Computed values

formula	space group	case	functional	result	experimental value
Pb5H10N2Te2	#15	P = 6 GPa	r2SCAN+rVV10	average volume per atom 14.8 Å³/atom	-
CoNi3	#139	-	HISS	electronic density of states near the Fermi level (within about 0.2 eV) 0.368 states/eV per atom; spin polarization ratio near the Fermi energy -46.15 %; maximum local spin moment 2.250 μ_B	CoNi3 (alloy, Fm-3m): ordered moment = 1.9 μB (for Co, neutron diffuse scattering)
Fe6IrPtAl8	#139	-	vdW-DF-C09	electronic density of states near the Fermi level (within about 0.4 eV) 0.838 states/eV per atom; spin polarization ratio near the Fermi energy -47.09 %; maximum local spin moment 0.733 μ_B	-
TiRuIr2Si5	#156	same cell size and shape as TiRuNi2Si5	r2SCAN meta-GGA	electronic density of states near the Fermi level (within about 0.2 eV) 0.455 states/eV per atom	-